First-principles data

In experiments on ZrO2 (P42/nmc), the volume is 11.13 Å³/atom (diffraction).
Q: What does AM05 give for ZrO2 in P42/nmc?
A: The volume per atom is 11.2 Å^3/atom.

Q: What does DFT (PBEsol) give for MnFeCoNi5 in Pmm2?
A: The volume per atom is 10.7 Å^3/atom.

Task: estimate the DFT (PBEsol) result for Mn2ZrTiO6 in R3.
Answer: volume per atom 11.1 Å^3/atom

Q: What does DFT (PBE) give for Sr2HfRuO6 in P4/mmm (under 10 GPa)?
A: The volume per atom is 12.6 Å^3/atom.

Task: estimate the DFT (PBEsol) result for AuNiSe2 in Amm2 (under 6 GPa).
Answer: volume per atom 19.1 Å^3/atom

Q: What does rev-vdW-DF2 give for Mn2PbP2 in P6_3/mmc?
A: The volume per atom is 16.4 Å^3/atom.

Task: estimate the DFT (PBEsol) result for MnCdTe2 in R3m (remark: not the ground state).
Answer: volume per atom 32.3 Å^3/atom

Task: estimate the PBE+U result for Ca2MoCrO6 in P4/mmm.
Answer: volume per atom 12.1 Å^3/atom

Task: estimate the rigid-ion Morse (force field) result for BaSrTi2O6 in P4/mmm (under 3 GPa).
Answer: volume per atom 12.2 Å^3/atom

Q: What does DFT (PBE) give for TiGeO4 in P21/c?
A: The volume per atom is 10.2 Å^3/atom.

Q: What does SevenNet-l3i5+D3(BJ) (machine-learned potential) give for BaCdAsF in P4/nmm?
A: The volume per atom is 23.2 Å^3/atom.

Task: estimate the DFT (PBE) result for Al3InN4 in P-43m (at 4.5 GPa).
Answer: volume per atom 11.5 Å^3/atom

Q: What does r2SCAN meta-GGA give for SrVP2 in Cmce?
A: The volume per atom is 23.6 Å^3/atom.

Task: estimate the PET-OMat-S (machine-learned potential) result for IrNi2 in I4/mcm.
Answer: volume per atom 13.5 Å^3/atom

Q: What does PET-OMAD-S (machine-learned potential) give for Ga4P3Sb in Amm2 (+1% uniaxial strain along [100])?
A: The volume per atom is 22.1 Å^3/atom.

Task: estimate the DFT-LDA result for BaZrGe2 in Pmn2_1 (-2% strain applied along the [010] axis).
Answer: volume per atom 22.9 Å^3/atom